Simulation summary

Within DFT (r2SCAN), LaInSn3Se5 (space group R3m) is found to have a net magnetic moment μ of 0.00 μB per atom. 1T-titanium diselenide was studied in optB86b-vdW, where its net magnetic moment μ equals 0.00 μB per atom. gallium monoiodide (space group Fm-3m) was studied in r2SCAN+D4, where its ρ_calc equals 4.71 g cm⁻³. Be3PoTe2 (space group P3m1) (temperature: 300) was studied in hybrid DFT (HSE06), where its lattice part of the thermal conductivity parallel to c at room temperature (Boltzmann transport theory, HSE06 hybrid DFT) equals 28.94 W/m-K. ScNb3O6 (space group P6_322) was studied in an optimally tuned hybrid with spin-orbit coupling, where its theoretical band gap Eg equals 1.76 eV. Within hybrid DFT (HSE06), arsenic(V) oxide (space group C2/c) is found to have a ΔEf of -1.04 eV/atom. As measured, As2O5 (P212121) has a formation enthalpy of -217.9 kcal/mol (291 K). Within hybrid DFT (HSE06), InGa5N6 (space group P-4m2) (temperature: 300) is found to have a lattice contribution to the thermal conductivity at room temperature, maximum over all directions (Boltzmann transport, HSE06) of 114.67 W/m-K, an isotopically pure mean κL at room temperature (HSE06, BTE) of 114.12 W/m-K, a τ_4ph⁻¹/τ_tot⁻¹ for heat-carrying phonons at room temperature (HSE06, Boltzmann equation) of 4.5 %, a phonon MFP at 50% of cumulative κL at room temperature from the HSE06 Boltzmann transport equation of 150.9 nm, a HSE06 lattice thermal conductivity in the a direction at room temperature from the phonon BTE of 114.67 W/m-K and a b-axis lattice thermal conductivity at room temperature (HSE06, phonon BTE) of 114.67 W/m-K. Within DFT (r2SCAN), a (201) slab of GdFeNi4 (space group Pmma) is found to have an E_surf of 2.05 J m⁻². Within DFT (r2SCAN), SrRhAl4Si2 (space group R-3m) is found to have a shear modulus μ of 41 GPa and a Young's modulus (Y) of 105 GPa. Within DFT (r2SCAN), K3O (space group R-3c) (spin-orbit: if heavy) is found to have a ρph(300 K) along the best-conducting direction (r2SCAN, SOC-corrected where applicable) of 20.33 μΩ·cm, a resistivity anisotropy ρ_max/ρ_min (r2SCAN, with any spin-orbit correction) of 2.35, a ρph(77 K) from Ziman's resistivity formula of 5.62 μΩ·cm, a d ln ρe-ph/dT at room temperature (r2SCAN, SOC-corrected where applicable) of 0.363 % per K, a Drude relaxation time at room temperature (r2SCAN, with any spin-orbit correction) of 35.3 fs and a r²SCAN intraband plasma frequency with spin-orbit coupling correction, if any of 2.05 eV. Within G0W0@r2SCAN, Nb2O3F3 (space group C2/c) is found to have a band narrowing at EF from r2SCAN to G0W0 of 5 %, an occupied bandwidth from G₀W₀ on top of r²SCAN of 0.45 eV and a quasiparticle renormalization factor Z at EF from G₀W₀ on top of r²SCAN of 0.57. Within DFT (r2SCAN), Zn2Pt2GeO8 (space group C2/m) is found to have a V/N of 11.2 Å³ per atom. Within DFT (r2SCAN), orthorhombic calcium zirconate is found to have a ΔEf of -3.60 eV/atom. Measurements on it find a formation enthalpy of -1765.2 kJ/mol (298 K). Within DFT (r2SCAN), a (103) slab of HgBeTe2 (space group I-42d) is found to have an E_surf of 0.37 J m⁻². AcAlO3 (space group Pm-3m) (temperature: 300) was studied in Boltzmann equation in r2SCAN, where its directionally averaged lattice contribution to the thermal conductivity at room temperature (DFT, r2SCAN) equals 15.8 W/m-K, its lowest principal lattice thermal conductivity at room temperature from the phonon Boltzmann equation with r2SCAN force constants equals 15.78 W/m-K, its lattice thermal conductivity anisotropy ratio κ_max/κ_min at room temperature (BTE, r2SCAN) equals 1.00, its ⟨Γ/ω⟩ (phonon BTE, r2SCAN, 300 K) equals 1.50 % and its fraction of the phonon thermal conductivity carried by interband tunneling at room temperature (r2SCAN BTE) equals 3.00 %. Within phonons alone in r2SCAN, at 300 K, Al2PS (space group P4/mmm) (spin-orbit: if heavy) is found to have a phonon-limited electrical resistivity at room temperature of 8.98 μΩ·cm and an electron mean free path λ at room temperature (r2SCAN, with any SOC correction) of 15.5 nm. Mg6Sn2NH (space group Fm-3m) was studied in DFT (r2SCAN), where its B0 equals 65 GPa. Within DFT (r2SCAN), Nb12Sn3Sb (space group Fm-3) is found to have a ρ_calc of 8.89 g cm⁻³, a formation energy ΔEcp relative to the most competing phases of 1 meV per atom, a cohesive energy per atom of 5.85 eV/atom and a D(EF) of 1.34 per eV per atom. Within DFT (r2SCAN), a (211) slab of ZnBe31O32 (space group I-4m2) is found to have an E_surf of 2.36 J m⁻². tin monosulfide (space group Pnma) was studied in HSEsol, where its V/N equals 23.7 Å³ per atom. When it is measured, the volume is 24.54 Å³/atom (diffraction). Within DFT (r2SCAN), Ti2Cu2Be15 (space group R-3m) is found to have a theoretical band gap Eg of 0.00 eV. zincblende scandium phosphide was studied in HSE06+D3, where its net magnetic moment μ equals 0.00 μB per atom. Within DFT (r2SCAN), Fe3Co2NiSi2 (space group P-4m2) is found to have a largest atomic magnetic moment of 2.99 μB, a saturation magnetic polarisation Js of 1.49 T, a magnitude of the spin polarization at the Fermi level of 35 % and an E(lowest non-FM order) − E(FM) of 60 meV per magnetic atom. Within r2SCAN+rVV10 with the gap of HSE06, with independent particles, B8AsP (space group R3m) is found to have a largest principal refractive index in the long-wavelength limit of 2.77 and an effective single-oscillator energy of 6.9 eV.